DFT results

Formula; Symmetry; measured; Method; Remark; Result
KYbSiS4; P21, no. 4; volume 24.10 Å³/atom (298 K, diffraction); r²SCAN+D4; -; atomic volume 24.1 A^3/atom
MnAl2O4 spinel; Fd-3m, no. 227; a = 8.242 Å (partially inverse spinel); vdW-DF-cx; -; unit-cell edge length a 8.213 Å
t-ZrO2; -; "ZrO2 (baddeleyite, P21/c): size of the birefringence 0.07 (greatest minus least index); ZrO2 (tetragonal, P42/nmc): refractive index 2.05 (film, visible region, approximate)"; HSE06 hybrid DFT; of the electrons alone, at long wavelengths; "index of refraction (n) 2.18; birefringence δ 0.109"
SbTeI; C2/m; volume 34.63 Å³/atom (diffraction); r²SCAN+rVV10; -; atomic volume 35.7 A^3/atom